compound & space group & functional & result & measured \\
\hline
rutile HfO2 & #136 & HSE06 & mean atomic volume 12.6 Å3/atom & HfO2 (P21/c): volume 11.53 Å³/atom (diffraction) \\
LiBeBN2 & #66 & r²SCANh & calculated VBM–CBM gap 4.81 eV & - \\